crystal & symmetry & theory & E$_{form}$ [eV per atom] & measured \\
\hline
Na5FeO3 & Cm & r²SCAN & -1.2 & - \\
monoclinic NaOH & P2$_{1}$/m & r²SCAN & -1.4 & NaOH (rhombic, Cmcm): formation enthalpy -425 kJ/mol, or -1.47 eV/atom (298 K) \\
B20 AlPt & - & r²SCAN & -1.1 & formation enthalpy -199.9 kJ/mol (quoted from the de Boer and Pretorius compilations) \\
Mn$_{3}$YO$_{6}$ & Pban & r²SCAN & -2.5 & - \\
BiSr$_{3}$N & Pm$\bar{3}$m & r²SCAN+rVV10 & -1.1 & - \\
RhAs2 & P21/c & PBE & -0.5 & - \\
Hf$_{2}$SbS$_{4}$Br$_{3}$ & P$\bar{3}$ & PBE & -1.2 & - \\
C$_{2}$N$_{2}$S$_{2}$ & C2/c & r²SCAN+D4 & 0.6 & - \\
MnCrO$_{4}$H & Pm & r²SCAN & -2.0 & - \\
CaSrLi$_{2}$F$_{6}$ & R3 & HSE06 & -3.6 & - \\
CrNiLiF$_{6}$ & P4$_{2}$nm & r²SCAN & -2.9 & - \\
VS$_{2}$I$_{2}$ & P$\bar{1}$ & r²SCAN+rVV10 & -0.6 & - \\
BiZr$_{2}$ & Pmmn & PBE & -0.3 & - \\
Mn$_{3}$Ni$_{6}$Se$_{4}$S$_{4}$ & R3m & PBE & -0.4 & - \\
Mn$_{2}$NiO$_{6}$ & P$\bar{3}$1m & r²SCAN+U & -1.4 & - \\
WF3 & R-3c & r²SCAN & -2.2 & - \\